Computed values

KCd2InTe2Se2 (#42); MS1; volume 35 A^3/atom
wolframite-type nickel molybdate, biaxial ε_∥ = +2%, (010) plane; optB88-vdW (remark: not the ground state); largest single-site spin moment (m_max) 1.528 Bohr magnetons; vs expt.: unstrained NiMoO4 (C2/m): ordered moment = 1.45 μB (for Ni, 1.5 K, neutron powder diffraction)
Ba2Zn2OSe2F2 (#139); r²SCAN+D4; heat of formation -2.4 eV atom⁻¹
TaNb2HfC4 (P3m1); PET-OMat-S (machine-learned potential); lowest zone-center optical phonon frequency (negative if imaginary) 86.15 cm^-1